DFT results

| crystal | symmetry | case | experimental value | functional | remark | result |
|---|---|---|---|---|---|---|
| TiSiC2 | #186 | biaxial ε∥ = +1.5%, (0001) plane | - | PET-OMAD-S (machine-learned potential) | - | atomic volume 11.8 Å^3/atom |
| AgAuTe | #63 | uniaxially strained by -4.5% along [001], zero transverse strain | - | PET-OMat-S+D3(BJ) (machine-learned potential) | doubtful: it relaxed to a cell whose proportions differ from the given one's by over 8%; without LO-TO splitting | highest Γ-point phonon frequency 184 1/cm |
| La2LuAlO6 | #12 | uniaxial strain ∥ [001]: -0.8% | - | TPSS | - | hole conductivity effective mass (directional harmonic mean) 1.351 m₀ |
| FeCoMnNi | #47 | same cell size and shape as FeCoPtNi | unstrained FeCoMnNi (fcc, Fm-3m): saturation moment per atom 0.19 μB (as-cast, not at 0 K) | DFT (PBEsol) | doubtful | total magnetic moment per atom 1.97 μB per atom |
| Al3AsSb2 | #115 | - | - | PET-OMat-S (machine-learned potential) | - | heat of formation -0.23 eV per atom |
| InAlO3 | #221 | - | - | SevenNet-0 (machine-learned potential) | without LO-TO splitting | highest Γ-point phonon frequency 732 1/cm |
| m-hafnium(IV) oxide | - | 7.5 GPa | HfO2 (monoclinic, P21/c) at ambient pressure: smallest direct gap 5.61 eV (powder, 300 K, diffuse reflectance) | DFT (PBE) | - | computed direct gap Eg,dir 4.226 eV |
| Mn3Ge | #221 | same cell size and shape as Ni3Ge | unstrained Mn3Ge (D0_22, I4/mmm): saturation moment per atom 0.23 μB (298 K, composition Mn3.4Ge) | MS2 | - | total magnetic moment per atom 1.27 μB per atom |
| TiSn3S3Se5 | #156 | - | - | MACE-MPA-0+D3(BJ) (machine-learned potential) | - | minimum optical phonon frequency ω_min at the Γ point (imaginary modes negative) 14.51 1/cm |
| Ga4PAs3 | #121 | - | Ga4PAs3 (alloy, F-43m): band gap 1.72 eV (film, photoluminescence) | PBE0 | - | computed direct gap Eg,dir 1.822 eV |
| Li2TaNbP2Cl2 | #187 | - | - | r²SCAN+D3(BJ)+SOC | doubtful: it includes the strain energy of another functional's geometry | heat of formation -0.78 eV per atom |
| CsRbSnI6 | #216 | uniaxial strain ∥ [111]: +0.75% | - | DFT (PBEsol) | - | unit-cell edge length a 11.53 angstrom; theoretical density 4.764 g/cm³; mean nearest-neighbour distance 3.135 angstrom; min. I–1NN distance 2.870 angstrom; d_max from I to its first coordination shell 2.870 angstrom; mean lateral strain ε_lat -0.165 % |